## 15R-BaMnO3
r2SCAN+U results
B/G ratio: 2.17
longitudinal speed of sound: 5.39 km s⁻¹
transverse acoustic velocity: 2.88 km s⁻¹
mean acoustic wave velocity: 3.22 km s⁻¹
Debye temp.: 405 K
κ_L,min: 1.1 W m⁻¹ K⁻¹
lab value: Debye temperature 358 K (15R hexagonal perovskite, ceramic, calorimetric, relaxation calorimetry)

## cubic NbIrCuIn [F-43m]
r²SCAN results
B/G ratio: 6.31
longitudinal speed of sound: 4.45 km s⁻¹
transverse acoustic velocity: 1.61 km s⁻¹
mean acoustic wave velocity: 1.83 km s⁻¹
Debye temp.: 216 K
κ_L,min: 0.67 W m⁻¹ K⁻¹

## tetragonal ScZn2In [P4/mmm]
r²SCAN results
remark: metallic, and in good metals electrons carry most of the heat
B/G ratio: 1.70
longitudinal speed of sound: 4.64 km s⁻¹
transverse acoustic velocity: 2.67 km s⁻¹
mean acoustic wave velocity: 2.96 km s⁻¹
Debye temp.: 335 K
κ_L,min: 0.80 W m⁻¹ K⁻¹

## tetragonal La3Mg5Ag2 [P4/mbm]
r²SCAN results
remark: metallic, and in good metals electrons carry most of the heat
B/G ratio: 2.16
longitudinal speed of sound: 3.93 km s⁻¹
transverse acoustic velocity: 2.10 km s⁻¹
mean acoustic wave velocity: 2.35 km s⁻¹
Debye temp.: 234 K
κ_L,min: 0.51 W m⁻¹ K⁻¹

## trigonal YbMg2Sb2 [P-3m1]
r2SCAN+rVV10 results
B/G ratio: 1.50
longitudinal speed of sound: 3.97 km s⁻¹
transverse acoustic velocity: 2.36 km s⁻¹
mean acoustic wave velocity: 2.61 km s⁻¹
Debye temp.: 257 K
κ_L,min: 0.53 W m⁻¹ K⁻¹
lab value: mean speed of sound 2.786 km/s (polycrystal, 95% dense, 295 K, sing-around ultrasonic)

## monoclinic CdSnSbP [Cc]
r2SCAN+rVV10 results
B/G ratio: 2.19
longitudinal speed of sound: 4.03 km s⁻¹
transverse acoustic velocity: 2.14 km s⁻¹
mean acoustic wave velocity: 2.39 km s⁻¹
Debye temp.: 231 K
κ_L,min: 0.49 W m⁻¹ K⁻¹

## YAuAl4Ge2 [R-3m]
r²SCAN results
remark: metallic, and in good metals electrons carry most of the heat
B/G ratio: 1.67
longitudinal speed of sound: 5.40 km s⁻¹
transverse acoustic velocity: 3.12 km s⁻¹
mean acoustic wave velocity: 3.46 km s⁻¹
Debye temp.: 381 K
κ_L,min: 0.89 W m⁻¹ K⁻¹

## tetragonal Zr4VFe5 [P4/mmm]
r²SCAN results
remark: metallic, and in good metals electrons carry most of the heat
B/G ratio: 2.11
longitudinal speed of sound: 5.08 km s⁻¹
transverse acoustic velocity: 2.73 km s⁻¹
mean acoustic wave velocity: 3.05 km s⁻¹
Debye temp.: 362 K
κ_L,min: 0.93 W m⁻¹ K⁻¹

## monoclinic Pd3Sn4 [C2/m]
r²SCAN results
remark: metallic, and in good metals electrons carry most of the heat
B/G ratio: 2.89
longitudinal speed of sound: 4.08 km s⁻¹
transverse acoustic velocity: 1.99 km s⁻¹
mean acoustic wave velocity: 2.23 km s⁻¹
Debye temp.: 242 K
κ_L,min: 0.60 W m⁻¹ K⁻¹

## orthorhombic VWMo4 [Cmmm]
r²SCAN results
remark: metallic, and in good metals electrons carry most of the heat
B/G ratio: 2.20
longitudinal speed of sound: 6.22 km s⁻¹
transverse acoustic velocity: 3.31 km s⁻¹
mean acoustic wave velocity: 3.70 km s⁻¹
Debye temp.: 444 K
κ_L,min: 1.2 W m⁻¹ K⁻¹

## β-La2WO6 [P212121]
r²SCAN results
B/G ratio: 2.77
longitudinal speed of sound: 5.10 km s⁻¹
transverse acoustic velocity: 2.52 km s⁻¹
mean acoustic wave velocity: 2.83 km s⁻¹
Debye temp.: 350 K
κ_L,min: 0.98 W m⁻¹ K⁻¹

## tetragonal Ca2RhPd [P4/mmm]
r²SCAN results
remark: metallic, and in good metals electrons carry most of the heat
B/G ratio: 2.78
longitudinal speed of sound: 4.17 km s⁻¹
transverse acoustic velocity: 2.06 km s⁻¹
mean acoustic wave velocity: 2.31 km s⁻¹
Debye temp.: 252 K
κ_L,min: 0.62 W m⁻¹ K⁻¹

## monoclinic ZnSnO2 [C2/m]
r²SCAN results
B/G ratio: 3.00
longitudinal speed of sound: 3.43 km s⁻¹
transverse acoustic velocity: 1.65 km s⁻¹
mean acoustic wave velocity: 1.85 km s⁻¹
Debye temp.: 222 K
κ_L,min: 0.61 W m⁻¹ K⁻¹

## TiPdZn [P-3m1]
r²SCAN results
remark: metallic, and in good metals electrons carry most of the heat
B/G ratio: 3.44
longitudinal speed of sound: 5.04 km s⁻¹
transverse acoustic velocity: 2.31 km s⁻¹
mean acoustic wave velocity: 2.60 km s⁻¹
Debye temp.: 314 K
κ_L,min: 0.88 W m⁻¹ K⁻¹

## monoclinic Y2SnSe4 [C2/m]
r2SCAN+rVV10 results
B/G ratio: 2.04
longitudinal speed of sound: 3.91 km s⁻¹
transverse acoustic velocity: 2.13 km s⁻¹
mean acoustic wave velocity: 2.38 km s⁻¹
Debye temp.: 230 K
κ_L,min: 0.48 W m⁻¹ K⁻¹

## triclinic DyWO4Br [P-1]
r²SCAN results
B/G ratio: 2.15
longitudinal speed of sound: 3.66 km s⁻¹
transverse acoustic velocity: 1.96 km s⁻¹
mean acoustic wave velocity: 2.19 km s⁻¹
Debye temp.: 249 K
κ_L,min: 0.62 W m⁻¹ K⁻¹

## tetragonal Pd6SnBi [P4/mmm]
r²SCAN results
remark: metallic, and in good metals electrons carry most of the heat
B/G ratio: 3.24
longitudinal speed of sound: 4.20 km s⁻¹
transverse acoustic velocity: 1.96 km s⁻¹
mean acoustic wave velocity: 2.21 km s⁻¹
Debye temp.: 258 K
κ_L,min: 0.69 W m⁻¹ K⁻¹

## quadruple perovskite LaCu3Fe4O12
r2SCAN+U results
B/G ratio: 2.01
longitudinal speed of sound: 7.53 km s⁻¹
transverse acoustic velocity: 4.12 km s⁻¹
mean acoustic wave velocity: 4.59 km s⁻¹
Debye temp.: 630 K
κ_L,min: 1.9 W m⁻¹ K⁻¹

## hexagonal CaTa3S6 [P63/mcm]
r²SCAN results
remark: metallic, and in good metals electrons carry most of the heat
B/G ratio: 1.56
longitudinal speed of sound: 4.66 km s⁻¹
transverse acoustic velocity: 2.74 km s⁻¹
mean acoustic wave velocity: 3.04 km s⁻¹
Debye temp.: 329 K
κ_L,min: 0.75 W m⁻¹ K⁻¹

## monoclinic Hg2CdS3 [Cc]
r2SCAN+rVV10 results
B/G ratio: 4.43
longitudinal speed of sound: 3.49 km s⁻¹
transverse acoustic velocity: 1.46 km s⁻¹
mean acoustic wave velocity: 1.65 km s⁻¹
Debye temp.: 167 K
κ_L,min: 0.41 W m⁻¹ K⁻¹

## hexagonal CsVBr3 [P63/mmc]
r2SCAN+U+rVV10 results
B/G ratio: 2.04
longitudinal speed of sound: 2.67 km s⁻¹
transverse acoustic velocity: 1.46 km s⁻¹
mean acoustic wave velocity: 1.62 km s⁻¹
Debye temp.: 154 K
κ_L,min: 0.31 W m⁻¹ K⁻¹

## monoclinic Ba6PdP2 [C2/m]
r2SCAN+rVV10 results
B/G ratio: 2.21
longitudinal speed of sound: 2.39 km s⁻¹
transverse acoustic velocity: 1.27 km s⁻¹
mean acoustic wave velocity: 1.42 km s⁻¹
Debye temp.: 117 K
κ_L,min: 0.21 W m⁻¹ K⁻¹

## Ca2PdSn6 [Amm2]
r²SCAN results
remark: metallic, and in good metals electrons carry most of the heat
B/G ratio: 1.95
longitudinal speed of sound: 3.64 km s⁻¹
transverse acoustic velocity: 2.01 km s⁻¹
mean acoustic wave velocity: 2.24 km s⁻¹
Debye temp.: 222 K
κ_L,min: 0.47 W m⁻¹ K⁻¹

## trigonal YScIrO6 [P-31c]
r²SCAN results
B/G ratio: 2.27
longitudinal speed of sound: 6.31 km s⁻¹
transverse acoustic velocity: 3.32 km s⁻¹
mean acoustic wave velocity: 3.72 km s⁻¹
Debye temp.: 474 K
κ_L,min: 1.3 W m⁻¹ K⁻¹